Simulation summary

At the r2SCAN meta-GGA level, orthorhombic Zr36Ni11N12I (Pmm2) shows a magnetic moment of 0.00 μ_B/atom. At the DFT (PBEsol) level, monoclinic CsHf4O7N (C2/c) shows a magnetic moment of 0.00 μ_B/atom. According to r²SCAN+rVV10, tetragonal BaAg2SiSe4 (I-42m) has a magnetic moment of 0.00 μ_B/atom. According to HSEsol, triclinic Cu11Hg6ZnSn5BTe24 (P1) has a magnetic moment of 0.00 μ_B/atom. According to r2SCAN meta-GGA, Ni6GaGe2Sb (P3m1) has a magnetic moment of 0.00 μ_B/atom. At the r²SCAN+rVV10 level, monoclinic hafnium tetraiodide (C2/c) shows a magnetic moment of 0.00 μ_B/atom. Experimentally, YCo4Al (alloy, P6/mmm) has a saturation moment per atom of 0.7 μB (4 K, magnetisation to 9 T). According to r2SCAN meta-GGA, YCo4Al (Cmmm) has a magnetic moment of 0.00 μ_B/atom. According to r2SCAN meta-GGA, tetragonal Ca122 (I4/mmm) has a magnetic moment of 0.00 μ_B/atom. According to r²SCANh, monoclinic CaZnWO5 (C2/m) has a magnetic moment of 0.00 μ_B/atom. At the r²SCAN+U level, MoB2O6 (C2) shows a magnetic moment of 0.00 μ_B/atom. According to r²SCAN+U, Ti13W2O32 (Pmm2) has a magnetic moment of 0.00 μ_B/atom. At the r²SCAN+rVV10 level, Ba6Ga2TeO12 (Fmmm) shows a magnetic moment of 0.00 μ_B/atom. According to r²SCAN+rVV10, orthorhombic Si2OTeF4 (Cmcm) has a magnetic moment of 0.00 μ_B/atom. At the DFT (PBEsol) level, BaGe2 (Pnma) shows a magnetic moment of 0.00 μ_B/atom. According to r2SCAN meta-GGA, tetragonal Zr3Ge (P42/n) has a magnetic moment of 0.00 μ_B/atom. According to DFT (PBEsol), monoclinic WIr (P2/m) has a magnetic moment of 0.00 μ_B/atom. According to HSE06+D3, cubic Cu3AsS4 (P-43m) has a magnetic moment of 0.00 μ_B/atom. At the r2SCAN meta-GGA level, CuTcO4 (C2/m) shows a magnetic moment of 0.00 μ_B/atom. At the r2SCAN meta-GGA level, GeV2O5 (Cmcm) shows a magnetic moment of 0.00 μ_B/atom. According to HSE06 hybrid DFT, Ba2PdHfO5 (P4/mmm) has a magnetic moment of 0.00 μ_B/atom. At the r²SCAN+rVV10 level, Cs2HgSiTe4 (P2/c) shows a magnetic moment of 0.00 μ_B/atom. At the r2SCAN meta-GGA level, monoclinic Cs2Rb2BaSrTh2O8 (C2/m) shows a magnetic moment of 0.00 μ_B/atom. According to r2SCAN meta-GGA, monoclinic ordered W4Cd0.5Zn0.5 (C2/m) has a magnetic moment of 0.00 μ_B/atom. According to r2SCAN meta-GGA, Pd6PtAu2Cd9 (Cmmm) has a magnetic moment of 0.00 μ_B/atom.